Computed values

[r2SCAN] Cd2GeSn3Se6 [C2/m, No. 12]: average distance d_avg from Cd to the 6 nearest atoms = 2.926 Å, average distance d_avg from Ge to the 6 nearest atoms = 2.917 Å
[r²SCAN+D3(BJ)-ATM] RbAuSeO2 [C2/c, No. 15]: calculated smallest direct gap = 1.694 eV
[PET-OMat-S (machine-learned potential)] ferroelectric sodium nitrite, under 2.5 GPa pressure (remark: without LO-TO splitting): maximum zone-center phonon frequency (no LO-TO splitting) = 1324 cm^-1 [experiment: NaNO2 (Imm2) at ambient pressure: highest zone-centre phonon 1327 cm⁻¹ (powder, Raman)]
[MACE-MPA-0 (machine-learned potential)] LiGeP2 [I-42d, No. 122] (remark: without LO-TO splitting): maximum zone-center phonon frequency (no LO-TO splitting) = 359 cm^-1
[rMGGAC] magnesium indium tin arsenide MgIn2SnAs4 [I-42m, No. 121] (remark: doubtful: the run may have ended in a false, metastable or unconverged electronic or spin state): calculated smallest direct gap = 1.464 eV
[r2SCAN] tantalum aluminum gallium boride Ta4AlGa3B4 [Cm, No. 8]: average distance d_avg from Al to the 9 nearest atoms = 2.706 Å, average distance d_avg from Ga to the 9 nearest atoms = 2.708 Å
[HSE06] SnGeP2 [I-42d, No. 122] (remark: without LO-TO splitting): maximum zone-center phonon frequency (no LO-TO splitting) = 373 cm^-1
[PET-OMat-S (machine-learned potential)] LiLaTe2 [P-3m1] (remark: without LO-TO splitting): maximum zone-center phonon frequency (no LO-TO splitting) = 259 cm^-1
[GW (G0W0@PBE)] BiTeBr [P21/m]: calculated electronic band gap = 1.91 eV [experiment: BiTeBr (P3m1): band gap 0.47 eV (295 K, indirect, absorption edge)]
[HSE06+D3(BJ)] hafnium zirconium tin telluride HfZrSnTe6 [P312, No. 149] (remark: without LO-TO splitting): maximum zone-center phonon frequency (no LO-TO splitting) = 213 cm^-1
[PBEsol] Pd2AgGa intermetallic [P4/mmm, No. 123]: min. optical phonon freq. at Γ (imag. as negative) = 101.5 cm^-1, phonon contribution to the basal-plane electrical resistivity at 300 K = 5.521 μΩ·cm, phonon contribution to the c-axis resistivity at 300 K = 3.737 μΩ·cm, total EPC strength λ = 0.179, mean free path of electrons at 300 K = 25.65 nm
[PBEsol] LiLuPdSn intermetallic [F-43m, No. 216] (remark: without LO-TO splitting): maximum zone-center phonon frequency (no LO-TO splitting) = 352 cm^-1
[SevenNet-l3i5 (machine-learned potential)] manganese nickel tin nitride MnNi5Sn2N2 [I4/mmm, No. 139] (remark: doubtful: the cell and its end members may not have kept one structure): enthalpy of mixing ΔH_mix from the Pm-3m end members Mn3SnN and Ni3SnN = -24.50 meV atom⁻¹
[rev-vdW-DF2] GaAl5P6 [C222]: V/N = 20.8 Å3/atom
[PET-OMAD-S (machine-learned potential)] NbPt2 intermetallic [I4/mmm, No. 139]: heat of formation = -0.68 eV atom⁻¹
[MACE-MPA-0 (machine-learned potential)] Sc4Au3Al [R-3m], at 3 GPa: min. optical phonon freq. at Γ (imag. as negative) = 38.53 cm^-1